Calculated properties

compound; space group; case; functional; remark; result; measured
orthorhombic CaCuGa2Si; No. 44; -; DFT (PBEsol); -; formation energy -0.40 eV per atom; -
trigonal Cu2CrO2; No. 164; -; r²SCAN+rVV10; not the ground state; net magnetic moment 0.54 μB per atom; -
orthorhombic GaAl2N3; No. 21; -; DFT (LDA); -; theoretical band gap 3.30 eV; GaAl2N3 (alloy, P63mc): band gap = 4.87 eV (film, optical transmittance and reflectance)
tetragonal W5MoAl2; No. 115; -; DFT (r2SCAN); -; "resistivity from phonons at 300 K (in the basal plane) 23.52 μΩ cm; resistivity from phonons at 300 K (along c) 21.30 μΩ cm; electron-phonon coupling constant λ 0.412; electrons' mean free path at 300 K 6.074 nm"; -
rhombohedral In2Al3P2Sb3; No. 160; in the In2Al3As2Sb3 lattice; PET-OMat-S (machine-learned potential); -; lowest optical phonon at the zone centre (negative if imaginary) 33.23 cm⁻¹; -
Sc4In2O; I4/mmm; -; SOGGA; -; theoretical band gap 0.00 eV; -
monoclinic ScBiO4; No. 13; -; hybrid DFT (HSE06); doubtful; hole mass (harmonic mean over directions) 2.236 m_e; -
orthorhombic NbRhCo2Ni2; No. 44; -; MS1; doubtful: it includes the strain energy of another functional's geometry; formation energy -0.24 eV per atom; -
rhombohedral Co4P4SeS3; No. 146; +2.4% biaxial strain in (10-10), no Poisson relaxation; DFT (r2SCAN); -; "lowest optical phonon at the zone centre (negative if imaginary) 179.7 cm⁻¹; mean electronic relative permittivity 18.12; long-wavelength refractive index (mean over directions) 4.257"; -
cubic NaMgIrH6; No. 216; -; DFT (r2SCAN); -; static dielectric constant 14.0; -
Pt3Mg; Pm-3m; -; DFT (PBEsol); -; formation energy -0.57 eV per atom; formation enthalpy = -178 kJ/mol (powder, 298 K, solution calorimetry in tin)
tetragonal RbLi2F3; No. 139; -; DFT (PBEsol); doubtful; hole mass (harmonic mean over directions) 2.207 m_e; -
inverse Heusler Ti2CoGe; -; -; DFT (r2SCAN); -; bulk modulus 154 GPa; -
orthorhombic Mg2LaZnHg; No. 63; -; vdW-DF3-opt2; -; formation energy -0.32 eV per atom; -
orthorhombic TiIrPtCo; No. 47; -; PET-OMat-S (machine-learned potential); -; formation energy -0.66 eV per atom; -
tetragonal In2BP3; No. 119; -; HSE12; -; theoretical band gap 1.31 eV; -
trigonal Al2PAs; No. 156; -; SevenNet-0+D3(BJ) (machine-learned potential); -; volume 21.5 Å³ per atom; -
tetragonal Pb4S2SeTe; No. 99; uniaxial strain ∥ [100]: +3%; hybrid DFT (HSE06); -; "theoretical smallest direct gap 0.856 eV; energy relative to the unstrained cell 4.545 meV/atom; uniaxial stress, positive in tension 1.644 GPa"; -
tetragonal Cd3Hg2S5; No. 119; -; DFT (r2SCAN); without LO-TO splitting; highest zone-center phonon frequency 283 cm⁻¹; -
cubic NbNi2; No. 227; -; hybrid DFT (HSE06); -; density of states within about 0.2 eV of the Fermi level 1.397 states/eV per atom; -
orthorhombic ZrIrPtAu; No. 47; -; PET-OMat-S (machine-learned potential); -; bulk modulus 205 GPa; -
rhombohedral SrAl2HfO6; No. 146; -; MACE-MPA-0 (machine-learned potential); -; bulk modulus 154 GPa; -
orthorhombic TaVIr2O8; No. 71; biaxially strained by -0.5% in the (001) plane; hybrid DFT (HSE06); -; "density of states within about 0.4 eV of the Fermi level 0.117 states/eV per atom; largest spin moment on one atom 1.055 μB; energy relative to the unstrained cell 1.238 meV/atom; mean in-plane stress, positive in tension -3.761 GPa"; -
trigonal NiCu2; No. 164; uniaxial strain ∥ [11-20]: +2.25%; vdW-DF2; -; volume 12.6 Å³ per atom; -
orthorhombic Ir2PdMg3; No. 65; -; DFT (LDA); -; density of states within about 0.2 eV of the Fermi level 0.461 states/eV per atom; -
TaTiFe4; F-43m; -; SevenNet-0 (machine-learned potential); -; "shear modulus (Hill average) 49.34 GPa; Young's modulus (Hill average) 132.3 GPa; elastic constant C11 198.0 GPa; elastic constant C12 109.1 GPa; elastic constant C44 52.92 GPa; Poisson's ratio (Hill average) 0.341"; -
Lu2Hf2O7; C2/m; -; r²SCAN+D3(BJ)-ATM; -; hole mass (harmonic mean over directions) 1.772 m_e; -
RbCuSe; I4/mmm; -; MACE-MPA-0 (machine-learned potential); -; lowest optical phonon at the zone centre (negative if imaginary) -29.95 cm⁻¹; -
NiAs-type cobalt monoantimonide; No. 194; -; DFT (LDA); -; volume 15.7 Å³ per atom; volume = 16.79 Å³/atom (diffraction)
trigonal MgAu2ZnIn; No. 156; -; PET-MAD-S 1.6 (machine-learned potential); -; lowest optical phonon at the zone centre (negative if imaginary) 55.01 cm⁻¹; -
1T-NiTe2; P-3m1; -; rVV10; without LO-TO splitting; highest zone-center phonon frequency 204 cm⁻¹; -
tetragonal CdCuZn2; No. 123; in the AgCuZn2 lattice; DFT (LDA); doubtful; mean Fermi velocity 14.11 10⁵ m/s; -